formula & symmetry & theory & result & measured \\
\hline
B4 MgSe & - & hybrid DFT (HSE06) & computed direct band gap 3.68 eV & MgSe (zincblende, F-43m): band gap 4.0 eV \\
Pb3BaS4 & #139 & hybrid DFT (HSE06) & computed direct band gap 1.38 eV & - \\
ZnSb2O6 & #162 & hybrid DFT (HSE06) & computed direct band gap 3.75 eV; crystal density 6.39 g/cc; signed distance to the hull of all other phases (positive above) 68 meV per atom & ZnSb2O6 (P42/mnm): band gap 3.31 eV (single crystal, 295 K, UV-vis absorption edge); ZnSb2O6 (ordonezite, P42/mnm): density 6.64 g/cm³ \\
WCaBa2O6 & #87 & DFT (r2SCAN) & computed direct band gap 3.36 eV & band gap 3.6 eV (powder, diffuse reflectance) \\
Ti3LaBaRbO9 & #31 & hybrid DFT (HSE06) & computed direct band gap 3.28 eV & - \\
ZnGa2GeN4 & P-42m & hybrid DFT (HSE06) & computed direct band gap 2.68 eV; crystal density 6.11 g/cc; signed distance to the hull of all other phases (positive above) 34 meV per atom & ZnGa2GeN4 (alloy, P63mc): band gap 3.02 eV \\
SbIO6 & #148 & DFT (r2SCAN) & computed direct band gap 1.91 eV & - \\
Na3O(N3) & R-3m & hybrid DFT (HSE06) & computed direct band gap 3.76 eV & - \\